Simulation summary

HfSn2O6 (space group Pbcn); DD-r2SCANH with spin-orbit coupling; excess of the least direct gap over the band gap by DD-r2SCANH 0.00 eV
OScY3 (space group Pm-3m); r²SCAN; bulk modulus 66 GPa
SrY2O (space group R-3m); r2SCANh; energy of formation -1.3 eV per atom
cubic perovskite BaMoO3 (space group Pm-3m); r²SCAN; shear modulus 96 GPa; Young's modulus 245 GPa [experiment: shear modulus 94 GPa (cubic perovskite)]
Ag2In2Se3Te (space group C2); HSE06; calculated least direct gap 0.91 eV; calculated band gap with spin-orbit coupling 0.80 eV
LiSi2N3 (space group Cmc21), (110) surface; r2SCAN+rVV10; surface energy 2.0 J/m²
Ag4Sn3Se8 (space group R-3m), (11-26) surface; r2SCAN+rVV10; surface energy 0.5 J/m²
Mn2Pt9Sc (space group P4/mmm); r²SCAN (remark: the magnetic order is undecided); largest atomic moment 4.07 μB; magnetisation 0.58 T; size of the spin polarisation at Fermi level 19 %; lead of parallel spins over the best other order 4 meV per magnetic atom
IrTi5 (space group Cmmm); r²SCAN; largest atomic moment 1.00 μB; magnetisation 0.00 T; size of the spin polarisation at Fermi level 0.00 %; lead of parallel spins over the best other order -21 meV per magnetic atom
CaP4Ru6 (space group P-6m2), (0001)-oriented surface; r²SCAN; adsorption energy of whole N2 in r2SCAN -1.56 eV
ZnAl10O16 (space group R3m), (11-20) surface; band alignment in G0W0 (on r2SCAN's bands); ionisation energy by G0W0 at the most stable face 9.35 eV; electron affinity by G0W0 at the most stable face 1.39 eV
Al5Ca (space group P6/mmm), (21-31)-oriented surface; r2SCAN+rVV10; work function 3.9 eV
CdP2Sn chalcopyrite; derived from HSE06, and from the study of doping limits (r2SCAN, against HSE06's band edges); span between the two doping limits 1.38 eV
B20 CoGe, non-spin-polarized; r²SCAN; energy of formation 0.0 eV per atom
GaLaO5Sr2 (space group Fmmm); HSE06; calculated band gap 5.0 eV
Bi4Cs4K (space group C2/m), (001)-oriented surface; r2SCAN+rVV10; work function 1.9 eV
Mg4TiN4 (space group P-1); r2SCAN+rVV10; energy of formation -1.2 eV per atom
Ba3Sc4O9 (space group R-3m), site: Ba2; an estimate of Ce³⁺'s light (PBEsol ΔSCF and a learned potential's force constants); estimated Stokes shift of Ce³⁺ 0.45 eV; estimated width of each of Ce³⁺'s two emission bands at 300 K 274 meV
N5Zr8 (space group C2/m), (023)-oriented surface; r²SCAN; work function 3.3 eV
BW (space group I4_1/amd); r²SCAN; energy of formation 0.8 eV per atom [experiment: BW (tetragonal, I41/amd): formation enthalpy -66.1 kJ/mol (298 K)]
NbPtSi (space group Pnma), (001)-oriented surface; r²SCAN; work function 4.5 eV
La4O12Zr3 (space group R-3); r²SCAN; volume 14 Å³ per atom
LiY3Zn2 (space group P-3m1), (10-10)-oriented surface; r²SCAN; work function 3.1 eV
Mg7O64SnZn56 (space group Cm); HSE06; calculated band gap 0.8 eV
Ca3H5Cl (space group Cmcm); r²SCAN; density 2.16 g/cm³; energy above competing phases 26 meV/atom; cohesive energy 3.15 eV/atom
ilmenite-type O3TiZn (space group R-3); r2SCAN+rVV10 (on a learned potential's structures, which DFT didn't relax again where its forces were small, with any size correction from that potential's own relaxations); migration barrier for O by vacancies in all three directions 1.42 eV
Al2Ca5Sb6 (space group Pbam); r²SCAN; density 4.30 g/cm³; energy above competing phases -17 meV/atom; cohesive energy 3.48 eV/atom [experiment: density 4.26 g/cm³ (Ca5Ga2As6 type, single crystal, directly measured density, not X-ray)]
YFeAl4 (space group Pmma); r²SCAN; density 4.08 g/cm³; energy above competing phases 42 meV/atom; cohesive energy 4.25 eV/atom; states at Fermi level 0.37 per eV per atom
HfN2Nb (space group P4/mmm); r²SCAN; calculated band gap 0.0 eV
huanzalaite (MgO4W); an optimally tuned hybrid with spin-orbit coupling; calculated band gap 5.5 eV [experiment: band gap 4.06 eV (wolframite, direct, optical absorption)]
O4WZn (space group P2/c); DD-r2SCANH with spin-orbit coupling; excess of the least direct gap over the band gap by DD-r2SCANH 0.04 eV
CdMg2S4Zn (space group I-42m); r²SCAN; density 3.29 g/cm³; energy above competing phases 20 meV/atom; cohesive energy 3.48 eV/atom